Computed values

[HSE06] Y3Zn2Ga (space group P-3m1, No. 164): c33 = 136.6 GPa, c44 = 33.17 GPa, polycrystalline Poisson's ratio ν (Hill average) = 0.251, isotropic aggregate VP = 4.568 km s⁻¹, transverse sound velocity vt of the polycrystalline aggregate = 2.634 km s⁻¹, θD^el = 306.3 K
[r²SCAN] AuIn2 (space group Pnma, No. 62), -3% (001) biaxial strain (remark: doubtful): strain energy = 10.37 meV atom⁻¹
[HSE06] RbPbAs (space group P63mc, No. 186): average volume per atom = 36 Å³/atom
[mBEEF] Mn2CoGe (space group F-43m, No. 216), external pressure of 8 GPa (remark: doubtful: the run may have ended in a false, metastable or unconverged electronic or spin state): net spin moment = 1.9 μB/atom; vs lab value: Mn2CoGe (F-43m) at ambient pressure: saturation moment per atom = 0.7475 μB (polycrystal, 5 K, SQUID)
[PET-OMat-S (machine-learned potential)] TaNbRe4Mo2 (space group P-4m2): shear modulus (VRH average) = 116.7 GPa, isotropic Young's modulus in the Voigt–Reuss–Hill (VRH) scheme = 306.3 GPa, c11 = 428.1 GPa, c12 = 194.8 GPa, c13 = 193.6 GPa, c33 = 428.5 GPa
[PBEsol] ReMoPSb3 (space group Cm, No. 8): ρ = 9.897 g/cm³, ⟨dNN⟩ = 2.599 Å, a = 9.506 Å, unit-cell edge length b = 3.517 Å, unit-cell edge length c = 7.936 Å, angle β between the conventional lattice vectors a and c = 120.9 °
[MACE-MPA-0 (machine-learned potential)] ScTiCoZn (space group P4mm, No. 99): shear modulus (VRH average) = 41.28 GPa, isotropic Young's modulus in the Voigt–Reuss–Hill (VRH) scheme = 108.7 GPa, c11 = 156.2 GPa, c12 = 81.40 GPa, c13 = 75.74 GPa, c33 = 120.8 GPa
[r2SCAN+D3(BJ)] C20H17ClN2O4 (space group P1, No. 1) (remark: doubtful): hole effective mass mh* harmonically averaged over directions = 6.616 m_e
[LDA] Mg6S4SeTe (space group Cm): me* = 0.22 m_e
[HSE06] Ni5Pd (space group P4/mmm, No. 123), spin-unpolarized: electronic density of states near the Fermi level (within about 0.2 eV) = 1.190 states/eV per atom
[EAM (force field)] Fe2PtNi9 (space group P4/mmm, No. 123): average volume per atom = 11 Å³/atom
[PBEsol] Rb2LaReN4 (space group I-4, No. 82), same cell size and shape as K2LaReN4 (remark: doubtful): hole effective mass mh* harmonically averaged over directions = 2.485 m_e
[SevenNet-l3i5 (machine-learned potential)] Fe4CoAl5 (space group P4/mmm, No. 123): shear modulus (VRH average) = 101.3 GPa, isotropic Young's modulus in the Voigt–Reuss–Hill (VRH) scheme = 258.9 GPa, c11 = 284.9 GPa, c12 = 151.3 GPa, c13 = 148.2 GPa, c33 = 285.1 GPa
[HSE06] VAu3 (space group Pm-3m), spins up-up-down-down: electronic density of states near the Fermi level (within about 0.4 eV) = 0.380 states/eV per atom, largest on-site spin moment = 2.603 μ_B, energy relative to the ferromagnetically initialized solution = 74.83 meV per V atom
[rMS-RPBEl] Ba2ZnO3 (space group P-3m1, No. 164): average volume per atom = 17 Å³/atom; vs lab value: Ba2ZnO3 (C2/c): volume = 17.36 Å³/atom (diffraction)
[PBEsol] Ca2Cu6P5 (space group I4/mmm, No. 139), -2.4% (001) biaxial strain: average volume per atom = 14 Å³/atom
[LDA] HfCr3C2N2 (space group R-3m) (remark: not the ground state): electronic density of states near the Fermi level (within about 0.2 eV) = 0.855 states/eV per atom, spin polarization near the Fermi level = 20.29 %, largest on-site spin moment = 1.978 μ_B
[r2SCAN+SOC] Co5Mo3 (space group P4/mmm, No. 123) (remark: not the ground state): largest on-site spin moment = 1.657 μ_B, maximum absolute site-resolved orbital moment m_orb = 0.072 μ_B
[r²SCAN] SnMn4Se2Te3 (space group I-4m2, No. 119): formation energy = -0.5 eV/atom
[PBEsol] Cd2SeTe (space group P3m1, No. 156), (11-20) in-plane biaxial strain of +3%, no out-of-plane cell relaxation: strain energy = 16.09 meV atom⁻¹, direction-averaged in-plane stress σip (positive for tension) = 2.721 GPa
[EAM (force field)] PtPd2Al (space group Fmmm, No. 69), -2% [100] uniaxial strain (remark: doubtful): strain energy = 1.952 meV atom⁻¹, σ (uniaxial, tension positive) = -2.032 GPa
[PBEsol] A-type gadolinia, (11-20) in-plane biaxial strain of +1.6%, no out-of-plane cell relaxation: ⟨dNN⟩ = 2.316 Å, distance from gadolinium to the closest atom in its first coordination shell = 2.245 Å, largest Gd–ligand distance in the first coordination shell = 2.641 Å
[r2SCAN+rVV10] Ge3Cl2Br4 (space group P-3m1): a = 3.952 Å, unit-cell edge length c = 18.50 Å, ρ = 4.035 g/cm³, ⟨dNN⟩ = 2.753 Å, distance from germanium to the closest atom in its first coordination shell = 2.686 Å, largest Ge–ligand distance in the first coordination shell = 2.809 Å
[PET-OMAD-S+D3(BJ) (machine-learned potential)] As5P3 (space group P1, No. 1), P1 ordering, 58% unlike pairs: formation energy = 0.1 eV/atom